Computed values

Crystal; Space group; Case; Functional; Remark; Result; lab value
AgNi₂Si (silver nickel silicide); I4/mcm; -; DFT (r2SCAN); -; electronic DOS in a window of about ±0.4 eV centered on the Fermi energy 0.459 states/eV per atom; -
Ca₂Cs₂AsSb; P4mm; -; PET-OMAD-S (machine-learned potential); -; formation enthalpy -0.9 eV per atom; -
TaWSi2C4; P3m1; -; r2SCAN+SOC; -; mean atomic volume 12 Å³ per atom; -
Au (gold); I4/mmm; -; DFT (PBEsol); -; "electronic DOS in a window of about ±0.4 eV centered on the Fermi energy 0.282 states/eV per atom; polarization-averaged intraband plasma energy 9.108 eV; ω_p (basal plane) 9.010 eV; unscreened plasma frequency along c 9.300 eV; ρ_0λ averaged over transport directions 8.222 10⁻¹⁶ Ω m²; (ρλ)_ab 8.505 10⁻¹⁶ Ω m²"; Au (Fm-3m): plasma energy = 9.01 eV (unscreened Drude value), plasma energy = 9.02 eV (Drude fit to measurements, epsilon infinity taken as 1), plasma energy = 9 eV (approximate, Drude plasma energy)
InMgTlI₂Br₄; C2; -; DFT (LDA); -; mean atomic volume 33 Å³ per atom; -
NaCl-type sodium bromide; -; under an applied pressure of 3 GPa; HSE06@PBE; -; calculated min. direct gap 5.707 eV; NaBr (Fm-3m) at ambient pressure: band gap = 7.1 eV
AlB2-type magnesium diboride; P6/mmm; -; CHGNet 0.3.0 (machine-learned potential); -; min. optical phonon freq. at Γ (imag. as negative) 241.9 1/cm; -
ZnCd₃Te₂S₂; Pmm2; -; Stillinger-Weber (force field); -; K_0 55 GPa; -
FrPdH (francium palladium hydride); Cmcm; -; r2SCAN+rVV10; -; mean atomic volume 27 Å³ per atom; -
V2TaC2; C2/c; -; DFT (r2SCAN); -; mean atomic volume 11 Å³ per atom; -
AgCdIrH₆ (silver cadmium iridium hydride); F4̄3m; -; vdW-DF2; -; mean atomic volume 10 Å³ per atom; -
FeB (iron monoboride); P6̄m2; -; DFT (LDA); without LO-TO splitting; highest Γ-point phonon frequency 666 1/cm; -